First-principles data

orthorhombic CoIr₂Ta in Ama2, no. 40 by PBEsol → Debye temperature from elastic constants 420.0 K
AgPd2Zn in P4/mmm, started as P4/mmm by HSE06 (remark: doubtful) → average Fermi velocity 10.77 10⁵ m/s
fcc Ru by r²SCAN → elastic constant C44 267.2 GPa, Voigt-Reuss-Hill Poisson ratio ν_VRH 0.249, polycrystalline longitudinal elastic wave velocity vl 6.992 km/s, transverse sound velocity vt of the polycrystalline aggregate 4.043 km/s, Debye temperature from elastic constants 559.6 K [lab value: Ru (P63/mmc): longitudinal speed of sound 6728 m/s (polycrystal, 293 K), Debye temperature 555 K (compiled low-temperature limit); Ru (hcp, P63/mmc): Poisson's ratio 0.25 (298 K, annealed), transverse speed of sound 3740 m/s]
orthorhombic NbTaLa₂O₈ in Pnc2, no. 30, P = 12 GPa by r²SCAN → conduction-band effective mass 2.48 m0
cubic Pb₄Po₃Te in Pm3̄m, no. 221 by HISS → Voigt-Reuss-Hill Poisson ratio ν_VRH 0.241, polycrystalline longitudinal elastic wave velocity vl 2.921 km/s, transverse sound velocity vt of the polycrystalline aggregate 1.707 km/s, Debye temperature from elastic constants 170.9 K
monoclinic Sn₃MoS₆Se₂ in C2/m, no. 12, P = 2 GPa by r²SCAN → average volume per atom 23 Å³ per atom
tetragonal Ga₂CuPS₂ in I4̄m2, no. 119 by revTPSS → orientationally averaged effective hole mass (harmonic average) 0.328 m0
monoclinic ScNa₂SbSe₄ in P2/m, no. 10 by PBEsol → wavenumber of the lowest-lying optical phonon at the Brillouin zone centre (negative if imaginary) 63.03 cm-1